- orthorhombic Al₃PAsSb (Imm2, orthorhombic): PBEsol on HSE06 bands + spin-orbit coupling mean mobility of electrons over crystal directions at room temperature 353.2 cm²/Vs, 300 K hole mobility μp, avg. over crystal directions 599.9 cm²/Vs
- MgZnO2 (R3m), +3.6% biaxial strain in the (10-10) plane: PBEsol on HSE06 bands + spin-orbit coupling mean mobility of electrons over crystal directions at room temperature 234.7 cm²/Vs, electron mobility μn (avg. in strained plane, T = 300 K) 245.7 cm²/Vs, μn (300 K, normal to strain plane) 212.6 cm²/Vs
- monoclinic ordered GeS₀.₅Te₀.₅ (Cm, monoclinic): PBEsol on HSE06 bands + spin-orbit coupling mean mobility of electrons over crystal directions at room temperature 351.5 cm²/Vs, electron mobility μn (avg. in strained plane, T = 300 K) 308.9 cm²/Vs, μn (300 K, normal to strain plane) 436.8 cm²/Vs
- rhombohedral KBiTe₂ (R3̄m, rhombohedral): PBEsol on HSE06 bands + spin-orbit coupling mean mobility of electrons over crystal directions at room temperature 152.9 cm²/Vs, μe,ab (300 K) 209.4 cm²/Vs, electron mobility parallel to c at room temperature 40.04 cm²/Vs
- cubic InN (F4̄3m, cubic), +1% [110] uniaxial strain: PBEsol on HSE06 bands + spin-orbit coupling mean mobility of electrons over crystal directions at room temperature 11910 cm²/Vs, μn (∥ stress, 300 K) 11440 cm²/Vs, average electron mobility perpendicular to the stress at room temperature 12150 cm²/Vs [expt.: unstrained InN (zincblende, F-43m): electron mobility = 220 cm²/(V s) (300 K)]
- orthorhombic GaBP₂ (Pmc2₁, orthorhombic): PBEsol on HSE06 bands + spin-orbit coupling mean mobility of electrons over crystal directions at room temperature 572.0 cm²/Vs, 300 K hole mobility μp, avg. over crystal directions 833.0 cm²/Vs
- wurtzite InP (P6₃mc, hexagonal), (112̄0) plane strained biaxially by -1.6%: PBEsol on HSE06 bands + spin-orbit coupling mean mobility of electrons over crystal directions at room temperature 3386 cm²/Vs, electron mobility μn (avg. in strained plane, T = 300 K) 3409 cm²/Vs, μn (300 K, normal to strain plane) 3339 cm²/Vs, 300 K hole mobility μp, avg. over crystal directions 237.8 cm²/Vs, μp (∥ strained plane, avg., 300 K) 293.3 cm²/Vs, p-type carrier mobility at room temperature, perpendicular to the plane of applied strain 126.8 cm²/Vs [expt.: InP (phase not stated): hole mobility = 150 cm²/(V s) (high-purity, undoped); unstrained InP (F-43m): electron mobility = 5400 cm²/(V s) (300 K, handbook's upper value for pure samples)]
- InSiP (R3m): PBEsol on HSE06 bands + spin-orbit coupling mean mobility of electrons over crystal directions at room temperature 111.7 cm²/Vs, μe,ab (300 K) 159.9 cm²/Vs, electron mobility parallel to c at room temperature 15.40 cm²/Vs, 300 K hole mobility μp, avg. over crystal directions 260.9 cm²/Vs, hole mobility perpendicular to the c axis at room temperature 304.4 cm²/Vs, c-axis hole mobility at room temperature 174.0 cm²/Vs
- 4H-SiC (P6₃mc, hexagonal), (0001) plane strained biaxially by -2.4%: PBEsol on HSE06 bands + spin-orbit coupling mean mobility of electrons over crystal directions at room temperature 1360 cm²/Vs, μn (300 K, normal to strain plane) 1607 cm²/Vs, 300 K hole mobility μp, avg. over crystal directions 136.0 cm²/Vs, μp (∥ strained plane, avg., 300 K) 148.3 cm²/Vs, p-type carrier mobility at room temperature, perpendicular to the plane of applied strain 111.4 cm²/Vs [expt.: SiC (4H, P63mc): electron mobility = 400 cm²/(V s) (1e+18 carriers per cm³, approximate value); unstrained SiC (4H, P63mc): hole mobility = 120 cm²/(V s) (300 K, maximum)]
- rhombohedral ordered Mg₀.₅Zn₀.₅Se (R3m, rhombohedral), (0001) plane strained biaxially by -2.4%: PBEsol on HSE06 bands + spin-orbit coupling mean mobility of electrons over crystal directions at room temperature 511.3 cm²/Vs, electron mobility μn (avg. in strained plane, T = 300 K) 518.0 cm²/Vs, μn (300 K, normal to strain plane) 497.8 cm²/Vs, 300 K hole mobility μp, avg. over crystal directions 57.46 cm²/Vs, μp (∥ strained plane, avg., 300 K) 77.97 cm²/Vs, p-type carrier mobility at room temperature, perpendicular to the plane of applied strain 16.44 cm²/Vs
- SeS2 (C2), +1.5% uniaxial strain along [010]: PBEsol on HSE06 bands + spin-orbit coupling mean mobility of electrons over crystal directions at room temperature 28.92 cm²/Vs, μn (∥ stress, 300 K) 28.92 cm²/Vs, average electron mobility perpendicular to the stress at room temperature 28.92 cm²/Vs, 300 K hole mobility μp, avg. over crystal directions 54.88 cm²/Vs, hole mobility along the stress direction at room temperature 40.87 cm²/Vs, average μh normal to the stress axis at room temperature 61.89 cm²/Vs
- rhombohedral CsScSe₂ (R3̄m, rhombohedral): PBEsol on HSE06 bands + spin-orbit coupling mean mobility of electrons over crystal directions at room temperature 37.00 cm²/Vs, μe,ab (300 K) 40.04 cm²/Vs, electron mobility parallel to c at room temperature 30.92 cm²/Vs, 300 K hole mobility μp, avg. over crystal directions 33.41 cm²/Vs, hole mobility perpendicular to the c axis at room temperature 46.52 cm²/Vs, c-axis hole mobility at room temperature 7.194 cm²/Vs